[r²SCAN+rVV10] In3Te2Se2 (R-3m): magnetic moment per atom = 0.00 μ_B/atom
[r²SCAN] AcAsO3 (P21/m): theoretical density = 7.58 g cm⁻³, cohesive energy of the solid = 5.69 eV/atom
[r²SCAN] HfBe2 (10-12) surface (P6/mmm): surface energy = 2.51 J/m^2
[r²SCAN] Sr3CrN4 (Pbca): E_f = -1.08 eV/atom
[r²SCAN] Rh3SnSi2 (Cmcm): magnetic moment per atom = 0.00 μ_B/atom
[r²SCAN] Pd6P (I4/mmm), (101) surface: vacuum work function = 4.61 eV
[r²SCAN] Pd4P (131) surface (Cmmm): surface energy = 1.34 J/m^2
[VASP (PBEsol with hybrid band edges)] InP with Mg impurities at 10^16.95 cm⁻³, grown at 850 °C under conditions corresponding to 0.7 on a scale from anion-poor (0) to anion-rich (1) (remark: in holes, at the solubility limit): doping limit in cm⁻³ (log10) = 17.84
[r²SCAN] Rb2Sn2O3 (I213): mean atomic volume = 23.2 Å³/atom [expt.: Rb2Sn2O3 (R-3m): volume 23.07 Å³/atom (diffraction)]
[r²SCAN+rVV10] TlBi (Pm-3m): magnetic moment per atom = 0.00 μ_B/atom
[r²SCAN] Re2RuOs2 (P63/mmc): mean atomic volume = 14.2 Å³/atom
[r²SCAN+rVV10] CuAsO4 (C2/c): magnetic moment per atom = 0.00 μ_B/atom
[r²SCAN] C15 PrPt2: theoretical density = 14.96 g cm⁻³, signed distance to the hull of all other phases (positive above) = -53 meV/atom, density of states at the Fermi level = 0.26 per eV per atom
[r²SCAN+rVV10] ThZrAs (I4/mmm): theoretical density = 9.30 g cm⁻³, signed distance to the hull of all other phases (positive above) = 59 meV/atom, cohesive energy of the solid = 6.13 eV/atom, density of states at the Fermi level = 0.56 per eV per atom
[r²SCAN+rVV10] TlZrTeSe (10-13) surface (P3m1): surface energy = 0.32 J/m^2
[PBEsol] kieserite-type MgSeO4·H2O (C2/c): theoretical density = 3.18 g cm⁻³